Simulation summary

Bi7O12 in R-3; PET-MAD, harmonic (on a structure that the potential relaxed and DFT didn't); wavenumber of the lowest-lying q = 0 optical phonon computed with an ML potential (negative for an unstable mode): 64 cm⁻¹; ω_max(Γ) (MLIP, no LO-TO splitting): 663 cm⁻¹; lowest phonon frequency at cell-doubling wavevectors from a machine-learning potential (negative if imaginary): 39 cm⁻¹; MLIP minimum phonon frequency ω_min (negative if imaginary, otherwise 0): 0 cm⁻¹; maximum phonon frequency (machine-learning potential): 680 cm⁻¹; average vibrational frequency calculated with a machine-learned force field: 240 cm⁻¹
Na₄TiS₄ in P4̄2₁c; PET-MAD, harmonic (on a structure that the potential relaxed and DFT didn't); wavenumber of the lowest-lying q = 0 optical phonon computed with an ML potential (negative for an unstable mode): 55 cm⁻¹; ω_max(Γ) (MLIP, no LO-TO splitting): 429 cm⁻¹; lowest phonon frequency at cell-doubling wavevectors from a machine-learning potential (negative if imaginary): -12 cm⁻¹; maximum phonon frequency (machine-learning potential): 447 cm⁻¹
Cs₂CoO₃ in Cmcm; PET-OMat, harmonic (on a structure that the potential relaxed and DFT didn't); wavenumber of the lowest-lying q = 0 optical phonon computed with an ML potential (negative for an unstable mode): 39 cm⁻¹; ω_max(Γ) (MLIP, no LO-TO splitting): 708 cm⁻¹; lowest phonon frequency at cell-doubling wavevectors from a machine-learning potential (negative if imaginary): -30 cm⁻¹; MLIP minimum phonon frequency ω_min (negative if imaginary, otherwise 0): -30 cm⁻¹; maximum phonon frequency (machine-learning potential): 708 cm⁻¹
LiMgFeF₆ in Cmmm; PET-OMat, harmonic, on a structure that the potential relaxed and DFT didn't; wavenumber of the lowest-lying q = 0 optical phonon computed with an ML potential (negative for an unstable mode): 66 cm⁻¹; ω_max(Γ) (MLIP, no LO-TO splitting): 579 cm⁻¹; lowest phonon frequency at cell-doubling wavevectors from a machine-learning potential (negative if imaginary): 51 cm⁻¹; MLIP minimum phonon frequency ω_min (negative if imaginary, otherwise 0): 0 cm⁻¹; maximum phonon frequency (machine-learning potential): 586 cm⁻¹; average vibrational frequency calculated with a machine-learned force field: 291 cm⁻¹
LaCoO₃ in P1̄; PET-OMat, harmonic, on a structure that the potential relaxed and DFT didn't; wavenumber of the lowest-lying q = 0 optical phonon computed with an ML potential (negative for an unstable mode): 80 cm⁻¹; ω_max(Γ) (MLIP, no LO-TO splitting): 507 cm⁻¹; lowest phonon frequency at cell-doubling wavevectors from a machine-learning potential (negative if imaginary): 70 cm⁻¹; MLIP minimum phonon frequency ω_min (negative if imaginary, otherwise 0): 0 cm⁻¹; maximum phonon frequency (machine-learning potential): 507 cm⁻¹; average vibrational frequency calculated with a machine-learned force field: 271 cm⁻¹; vs experiment: LaCoO3 (R-3c): highest zone-centre phonon 677 cm⁻¹ (Raman)
La3Cu3As4 in R-3m; PET-MAD, harmonic, on a structure that the potential relaxed and DFT didn't; wavenumber of the lowest-lying q = 0 optical phonon computed with an ML potential (negative for an unstable mode): 28 cm⁻¹; ω_max(Γ) (MLIP, no LO-TO splitting): 180 cm⁻¹; lowest phonon frequency at cell-doubling wavevectors from a machine-learning potential (negative if imaginary): -41 cm⁻¹; MLIP minimum phonon frequency ω_min (negative if imaginary, otherwise 0): -41 cm⁻¹; maximum phonon frequency (machine-learning potential): 180 cm⁻¹
Ba₂TaMoO₆ in Fm3̄m; PET-OMat, harmonic (on a structure that the potential relaxed and DFT didn't); wavenumber of the lowest-lying q = 0 optical phonon computed with an ML potential (negative for an unstable mode): 91 cm⁻¹; ω_max(Γ) (MLIP, no LO-TO splitting): 798 cm⁻¹; lowest phonon frequency at cell-doubling wavevectors from a machine-learning potential (negative if imaginary): 79 cm⁻¹; MLIP minimum phonon frequency ω_min (negative if imaginary, otherwise 0): 0 cm⁻¹; maximum phonon frequency (machine-learning potential): 806 cm⁻¹; average vibrational frequency calculated with a machine-learned force field: 291 cm⁻¹
Ti2Ta3Si3 in P63/mcm; PET-OMat, harmonic, on a structure that the potential relaxed and DFT didn't; wavenumber of the lowest-lying q = 0 optical phonon computed with an ML potential (negative for an unstable mode): 58 cm⁻¹; ω_max(Γ) (MLIP, no LO-TO splitting): 457 cm⁻¹; lowest phonon frequency at cell-doubling wavevectors from a machine-learning potential (negative if imaginary): 45 cm⁻¹; MLIP minimum phonon frequency ω_min (negative if imaginary, otherwise 0): 0 cm⁻¹; maximum phonon frequency (machine-learning potential): 457 cm⁻¹; average vibrational frequency calculated with a machine-learned force field: 241 cm⁻¹